Simulation summary

GaInZn4O7 [No. 194] was studied in r2SCAN, where its cell volume per atom equals 12 Å³/atom. NbTlOBr4 [No. 5] (4 GPa) was studied in rVV10, where its frequency of the lowest Γ-point optical mode (negative values denote imaginary frequencies) equals 37.40 cm^-1. SrBaBr2 [R-3m] (on the lattice of SrCaBr2) was studied in PBEsol (remark: without LO-TO splitting), where its ω_max(Γ) equals 174 cm^-1. Within HSE12s, SnIn2MgN4 [No. 121] (using the MgGa2SnN4 cell parameters) (remark: without LO-TO splitting) is found to have an ω_max(Γ) of 794 cm^-1. cesium dibromoiodide [No. 166] was studied in PBEsol, where its θD^el equals 106.2 K. Ga2InZn3Pd3Rh3 [No. 35] was studied in LDA, where its average DOS within approximately ±0.4 eV of the Fermi level equals 0.358 states/eV per atom. TiMo3Si2C6 [P3m1] was studied in r2SCAN, where its length of lattice vector a equals 3.159 Å, its c lattice constant equals 16.66 Å, its density ρ equals 5.353 g cm⁻³, its average nearest-neighbour interatomic distance equals 1.953 Å, its smallest first-neighbour distance of titanium equals 1.979 Å and its longest Ti–X distance (X = first-shell neighbor) equals 2.132 Å. Li2PbGeS3Se [Cm] (+1% biaxial strain in the (010) plane) was studied in LDA, where its calculated minimum direct energy gap equals 2.039 eV. Within r2SCAN, Ti2PtRuSi2 [Pmn21] is found to have a density ρ of 8.494 g cm⁻³, an average nearest-neighbour interatomic distance of 2.479 Å, a length of lattice vector a of 3.834 Å, a lattice parameter b of 6.299 Å, a c lattice constant of 7.254 Å and a ⟨d⟩ from the Ru site to its 12 NNs of 2.721 Å. Within HSE06, AlSb3Nb4O16 [No. 1] (remark: doubtful: the cell isn't fully relaxed) is found to have a ΔHf of -2.3 eV atom⁻¹. Within HSE06, SnZrBa2O6 [No. 225] is found to have a calculated energy gap of 5.9 eV. Experiment gives BaZr0.5Sn0.5O3 (alloy, Pm-3m) a band gap of 4.2 eV (UV-vis diffuse reflectance at room temperature). Within mBEEF, WCo [Pmma] is found to have an average DOS within approximately ±0.4 eV of the Fermi level of 0.805 states/eV per atom. NiFeHfSi2 [No. 119] was studied in r2SCAN+rVV10, where its cell volume per atom equals 13 Å³/atom. Ag3Te2 [No. 164] was studied in rMS-RPBEl, where its average DOS within approximately ±0.2 eV of the Fermi level equals 0.407 states/eV per atom. SrSc2S4 [I422] (on the lattice of SrAl2S4) was studied in r2SCAN, where its frequency of the lowest Γ-point optical mode (negative values denote imaginary frequencies) equals 52.40 cm^-1, its average high-frequency dielectric constant equals 5.367 and its zero-frequency electronic refractive index (directional average) equals 2.317. Within rSCAN, Al3AuRu2 [No. 123] (remark: doubtful: it includes the strain energy of another functional's geometry) is found to have a ΔHf of -0.7 eV atom⁻¹. NiAlF6 [C2/m] was studied in HSE06, where its magnetic moment per atom equals 0.1 μB per atom. Within vdW-DF-cx, Sr2Ba2SbBr5 [No. 71] is found to have a ΔHf of -2.3 eV atom⁻¹. Ga2V3TaC2 [No. 156] was studied in OFR2, where its ΔHf equals -0.6 eV atom⁻¹. AlGa4InSb6 [No. 156] (uniaxially strained by -1.5% along [11-20]) was studied in SOGGA (remark: without LO-TO splitting), where its ω_max(Γ) equals 323 cm^-1. Within r2SCAN+D3(BJ), Lu2LaF3At6 [No. 8] is found to have a density ρ of 8.274 g cm⁻³, an average nearest-neighbour interatomic distance of 2.765 Å, a length of lattice vector a of 7.188 Å, a lattice parameter b of 12.45 Å, a c lattice constant of 8.446 Å and a β (conventional cell) of 106.5 °. Within PBEsol, SnTi3 [No. 123] is found to have an in-plane ρ0 × λ (⊥ c) of 11.65 10⁻¹⁶ Ω m² and an out-of-plane (c-axis) ρλ product of 11.93 10⁻¹⁶ Ω m². GaInZn2Ag4 [No. 65] was studied in r2SCAN, where its ΔHf equals 0.0 eV atom⁻¹. AlGaMgSeSTe2 [No. 1] was studied in PBEsol, where its frequency of the lowest Γ-point optical mode (negative values denote imaginary frequencies) equals 64.10 cm^-1, its average high-frequency dielectric constant equals 7.114 and its zero-frequency electronic refractive index (directional average) equals 2.667. Within HSE06, ScK3Cl6 [No. 148] (+2.4% strain along the [0001] axis, no transverse cell relaxation) is found to have a frequency of the lowest Γ-point optical mode (negative values denote imaginary frequencies) of 54.26 cm^-1. CeLi2CsCl6 [No. 148] was studied in PBEsol, where its bulk modulus B0 equals 15 GPa. Within r2SCAN, Ga4BAs5 [No. 119] (uniaxially strained by -1% along [100]) is found to have a calculated energy gap of 0.7 eV. NbCsOBrCl3 [No. 1] was studied in TPSS (remark: doubtful), where its harmonic mean of the directional hole effective masses equals 2.813 m0. lithium monoboride [No. 194] (using the IrB cell parameters) was studied in SOGGA, where its frequency of the lowest Γ-point optical mode (negative values denote imaginary frequencies) equals -360.0 cm^-1. TaW2C2 [Immm] was studied in HSE06, where its cell volume per atom equals 12 Å³/atom. Within optPBE-vdW, GaAl7Sr2S14 [No. 1] is found to have a me* of 0.61 m0. inverse Heusler CoFe2Ge was studied in BEEF-vdW, where its bulk modulus B0 equals 185 GPa.